Simulation summary

| Crystal | Space group | System | Method | Cell volume per atom [Å^3/atom] | experiment |
|---|---|---|---|---|---|
| LiRhAl2 | Fm-3m | - | r2SCAN meta-GGA | 13.5 | volume 13.35 Å³/atom (diffraction) |
| KHgAs | P63mc | - | PET-OMat-S (machine-learned potential) | 34.6 | KHgAs (P63/mmc): volume 29.24 Å³/atom (diffraction) |
| Sn3S2Se4 | P3m1 | +0.75% uniaxial strain along [1-100] | r²SCAN+D3(BJ) | 25.2 | - |
| PdNiSi | F-43m | - | DFT (PBE) | 14.6 | - |
| CoNiB | Ima2 | - | MACE-MPA-0 (machine-learned potential) | 8.7 | - |
| MnAs | P6_3/mmc | - | MACE-MPA-0 (machine-learned potential) | 16.5 | MnAs (Pnma): volume 16.73 Å³/atom (diffraction) |
| WO3 | P4/nmm | - | PET-OMAD-S (machine-learned potential) | 13.9 | volume 13.83 Å³/atom (diffraction) |
| Zn2SSe | P3m1 | - | SevenNet-l3i5 (machine-learned potential) | 22.0 | - |
| ZrHfSiGe | Pmm2 | - | r2SCAN meta-GGA | 18.5 | - |
| Sn2GeSi3N8 | Pm | +2.4% uniaxial strain along [001] | SevenNet-0 (machine-learned potential) | 12.9 | - |
| PbAl2HfO6 | P4/mmm | - | DFT (PBE) | 10.4 | - |
| Fe2PtNi | Cmmm | - | PET-OMat-S (machine-learned potential) | 12.7 | - |